Simulation summary

LaCrGe3 (P6_3/mmc), (0001) in-plane biaxial strain of -3%, no out-of-plane cell relaxation by GGA-PBEsol -> net magnetic moment μ 0.24 μ_B/atom; vs observed: unstrained LaCrGe3 (hexagonal, P63/mmc): saturation moment per atom 0.25 μB